## Co₃CuAl₂ (space group P4mm, #99)
PET-OMat-S (machine-learned potential) results
average volume per atom: 11.8 A^3/atom

## Ta3NbS8 (space group R-3m)
BEEF-vdW results
average volume per atom: 21.4 A^3/atom

## SrMgGa2Al (space group I-4m2)
PBEsol+D3(BJ) results
average volume per atom: 21.1 A^3/atom

## CuSiSO₂ (space group Pmc2₁, #26)
HSE06+D3(BJ) results
remark: doubtful
average volume per atom: 13.8 A^3/atom

## Cu3Au-type Ni₃Sn, ε_[001] = -0.8%, uniaxial
r2SCAN meta-GGA results
average volume per atom: 12.5 A^3/atom
measured: unstrained Ni3Sn (Pm-3m): volume 13.03 Å³/atom (diffraction)

## spinel CdAl₂O₄
vdW-DF2 results
average volume per atom: 11.6 A^3/atom

## Zr₂NiP (space group Amm2, #38)
PET-OMat-S (machine-learned potential) results
average volume per atom: 16.7 A^3/atom

## Heusler TiRu2Al (space group Fm-3m)
PET-OMAD-S (machine-learned potential) results
average volume per atom: 13.6 A^3/atom

## Cu₃SbS₄ (space group P4̄3m, #215)
optB88-vdW results
average volume per atom: 20.3 A^3/atom
measured: Cu3SbS4 (I-42m): volume 19.49 Å³/atom (diffraction)

## InAl₂PAs₂ (space group Imm2, #44), under 2 GPa
GGA-PBEsol results
average volume per atom: 23.0 A^3/atom

## Mg₂SeTe (space group I4̄2d, #122)
r2SCAN+D3(BJ)+SOC results
average volume per atom: 29.3 A^3/atom

## Pt₃Zn₂Al (space group Cmmm, #65)
HSE06 hybrid DFT results
average volume per atom: 14.4 A^3/atom

## Na₂Li₂SnO₄ (space group C2/m, #12)
SevenNet-0 (machine-learned potential) results
average volume per atom: 12.4 A^3/atom

## Be₂SeTe (space group I4̄2d, #122), under biaxial strain of +0.75% in the (100) plane
OFR2 results
average volume per atom: 19.8 A^3/atom

## ZrPbS₃Se (space group Cmc2₁, #36)
HSE06+D3(BJ) results
average volume per atom: 23.0 A^3/atom

## CdIn₂HfO₆ (space group R3, #146)
GGA-PBEsol results
average volume per atom: 12.9 A^3/atom

## NaBaTa₂O₆ (space group P4/mmm, #123)
r2SCAN+SOC results
average volume per atom: 13.0 A^3/atom

## Ba₃AlO (space group Pm3̄m, #221)
HSE06 hybrid DFT results
average volume per atom: 32.7 A^3/atom

## Ba₂SrIn₂As₂P₂ (space group Cm, #8)
HSE06 hybrid DFT results
average volume per atom: 29.3 A^3/atom

## HgSe (space group Cmc21)
r2SCAN meta-GGA results
average volume per atom: 29.6 A^3/atom
measured: HgSe (F-43m): volume 27.98 Å³/atom (diffraction)

## Sc3CoAl3Si2 (space group P-62m)
GGA-PBEsol results
average volume per atom: 16.1 A^3/atom

## Cd₄Se₃Te (space group Pmm2, #25)
r2SCAN meta-GGA results
average volume per atom: 30.3 A^3/atom

## LaYCu₂Ge₂ (space group P3̄m1, #164)
r2SCAN+D3(BJ)+SOC results
average volume per atom: 20.1 A^3/atom

## SbTe5 (space group P2/m), +1% biaxial strain in the (001) plane
OFR2 results
average volume per atom: 32.0 A^3/atom

## CuAu₃F₈ (space group C2/m, #12)
r2SCAN+rVV10 results
average volume per atom: 14.0 A^3/atom

## In4Se2S (space group R-3m), at 1.5 GPa
DFT-LDA results
average volume per atom: 23.2 A^3/atom

## BaO₃ (space group Aea2, #41), under 5 GPa
PBE0+SOC results
average volume per atom: 15.5 A^3/atom

## V₃Mo₅ (space group P4/mmm, #123)
SevenNet-0 (machine-learned potential) results
average volume per atom: 14.9 A^3/atom

## MgHgCd₂Te₄ (space group Cm, #8)
DFT-LDA results
average volume per atom: 32.5 A^3/atom

## Sc₂InGaN₄ (space group P4mm, #99)
r2SCAN meta-GGA results
average volume per atom: 11.4 A^3/atom

## Ga3BNSb3 (space group Amm2)
r2SCAN meta-GGA results
average volume per atom: 21.2 A^3/atom

## Ti6O (space group P-31m)
HSE06 hybrid DFT results
average volume per atom: 15.0 A^3/atom
measured: volume 15.43 Å³/atom (diffraction)